DFT results

Compound & Symmetry & Case & Theory & Remark & Result & experiment \\
\hline
orthorhombic Co2Ni4Pt & Imm2 & (100) face, 6.3 Å film & DFT (r2SCAN) & - & electron work function 4.43 eV & - \\
Sr3Ti2O6 & I4/mmm & (101) surface, 7.6 Å film & AM05 & - & DOS within ~0.2 eV of EF 0.522 states/eV per atom & - \\
rhombohedral Cr3MoNb2 & R-3m & - & hybrid DFT (HSE06) & - & E_f 0.57 eV atom⁻¹ & - \\
trigonal Mg4S5Se3Zn4 & P3m1 & Cu at the Zn position (site 4 of 4), 1 in 12 & hybrid DFT (HSE06) & doubtful: a missing or small moment may come from starting with too little spin, or none & calculated width of the largest electronic gap close to EF 2.297 eV; calculated HOMO-LUMO gap 0.000 eV; net spin magnetisation per cell 0.000 μ_B; maximum spin magnetic moment on a single atom 0.000 μ_B & - \\
tetragonal CaCu4Mg2 & I4/mcm & (100) face, 7.7 Å film & DFT-PBEsol & - & specific surface energy 1.07 J/m² & - \\
orthorhombic CsRbSbTl & Imm2 & (100) face, 6.9 Å film & DFT-PBEsol & - & specific surface energy 0.30 J/m² & - \\
orthorhombic AsS2Y3 & Immm & (100) face, 5.9 Å film & hybrid DFT (HSE06) & doubtful: it includes the strain energy of another functional's geometry & specific surface energy 1.20 J/m² & - \\
monoclinic Sb6ScY5 & C2/m & Te at the Sb position (site 2 of 2), 1 in 18 & BLYP & - & DOS within ~0.4 eV of EF 0.186 states/eV per atom & - \\
CuInSn & R-3m & - & PET-OMat-S (machine-learned potential) & without LO-TO splitting & maximum zone-center phonon frequency (no LO-TO splitting) 143 cm-1 & - \\
hexagonal Al5Ga & P-6m2 & (11-20) face, 5.7 Å film & optB88-vdW & - & electron work function 3.91 eV & - \\
K2NbCl2Br4 & C2/m & (001) surface, 5.9 Å film & TM & - & DOS within ~0.2 eV of EF 1.180 states/eV per atom & - \\
tetragonal MgO4Zn3 & I4/mmm & - & PBEsol+D3(BJ) & - & calculated band gap 1.23 eV & Mg0.25Zn0.75O (alloy, wurtzite, P63mc): band gap = 3.8 eV (film, 300 K, optical absorption) \\
tetragonal Hf3Ir12Ti & P4/mmm & neutral vacant Hf site (site 1 of 2), 32-atom cell & DFT (r2SCAN) & - & DOS within ~0.4 eV of EF 0.768 states/eV per atom & - \\
monoclinic Ba2Nb2O7 & C2/m & (110) face, 6.2 Å film & HISS+SOC & - & calculated band gap 6.08 eV & - \\
hexagonal BiNSr3 & P6_3/mmc & S at the N position, 1 in 6 & DFT-PBEsol & doubtful & ΔE_sub -1.24 eV & - \\
SrLa3Zn2 & P4/mmm & Mg substituting for Zn, 1 in 8 & PET-OMat-S (machine-learned potential) & - & ΔE_sub 0.55 eV & - \\
trigonal Bi2Hf3P2Zr & P3m1 & - & DFT (LDA) & - & DOS within ~0.4 eV of EF 0.329 states/eV per atom & - \\
monoclinic CaO4W & C2/c & - & hybrid DFT (HSE06) & - & unit-cell edge length a 5.262 Å; c-axis length 11.40 Å & - \\
SrAs & Immm & neutral As vacancy, 32-atom cell, Sr-rich & hybrid DFT (HSE06) & doubtful: it includes the strain energy of another functional's geometry & formation energy -0.24 eV & - \\
trigonal SSe5Sn3 & P31m & - & r2SCAN+D3(BJ) & - & E_f -0.46 eV atom⁻¹ & - \\
monoclinic Pb5S3SeSnTe2 & Pm & - & hybrid DFT (HSE06) & - & mass per unit volume 7.108 g/cc; mean nearest-neighbor separation 2.863 Å; unit-cell edge length a 7.905 Å; b 4.333 Å; c-axis length 10.82 Å; conventional-cell β 91.71 degrees & - \\
tetragonal B2Co2Hf & I4/mmm & F at the B position, 1 in 10 & r2SCAN+SOC & - & DOS within ~0.4 eV of EF 0.532 states/eV per atom & - \\
tetragonal AsCuIn2S2 & I-4m2 & (100) face, 4.1 Å film & rev-vdW-DF2 & - & ionisation energy 5.19 eV & - \\
trigonal CoIr & P-3m1 & (10-11) face, 6.6 Å film & PBEsol+DMFT & - & largest long-lived d-shell local moment in the paramagnetic state 1.633 μ_B; largest instantaneous d-shell magnetic moment 1.888 μ_B; quasi-particle mass in units of the bare band mass 3.460 & - \\